We ran RS-DDH on lithium tin bromide (Li2SnBr6) (No. 162) and found that its calculated band gap E_g is 3.47 eV.
When FeB-type titanium monoboride is calculated with DFT (PBEsol), the average volume per atom is 10.4 Å3/atom. Experiment gives it a volume of 10.67 Å³/atom (diffraction).
We ran GW (G0W0@PBEsol) on Cd3Zn2Se3Te2 (No. 8) (under uniaxial strain of -0.75% in the [100] direction) and found that its calculated min. direct gap is 1.165 eV.
When TaB2 (tantalum diboride) (No. 166) is calculated with PET-OMat-S (machine-learned potential), the formation enthalpy is -0.60 eV per atom. Measurements on TaB2 (P6/mmm) find a formation enthalpy of -188.7 kJ/mol (298 K, fluorine bomb calorimetry).
We ran DFT (PBEsol) on Hf3NbCN3 (No. 38) and found that its average volume per atom is 11.4 Å3/atom.
We ran DFT (PBEsol) on the Cu-Ga compound Cu8Ga (No. 139) and found that its lowest zone-center optical phonon frequency (negative if imaginary) is 140.7 cm⁻¹.
When Zr5BSn3 (No. 193) is calculated with DFT (PBEsol), the average volume per atom is 19.9 Å3/atom.
We ran DFT-LDA on BiSbTe (No. 129) and found that its formation enthalpy is 0.01 eV per atom.
We ran r2SCANh+SOC on Al2B4As3PSb2 (No. 8) (under uniaxial strain of -1.5% in the [010] direction) and found that its calculated min. direct gap is 1.185 eV.
When Cs2SnGeI6 (No. 160) (under uniaxial strain of +2% in the [11-20] direction) is calculated with PET-MAD-S 1.6 (machine-learned potential) (remark: doubtful: the cells may differ in a second way, such as a distortion that only some of them made, so their differences needn't come from the stated change), the average volume per atom is 46.5 Å3/atom.
When Ge2Se5 (No. 12) is calculated with HSE06 hybrid DFT, the mass per unit volume is 4.724 g/cm3, the mean nearest-neighbor separation is 2.448 Å, the lattice parameter a is 13.30 Å, the lattice parameter b is 3.755 Å, the c is 9.062 Å and the β (conventional cell) is 122.9 °.
We ran optPBE-vdW on C4H4AlI3N2 (P-1) (on the lattice of C4H4GaI3N2) (remark: doubtful) and found that its directionally averaged hole effective mass (harmonic mean) is 2.345 m₀.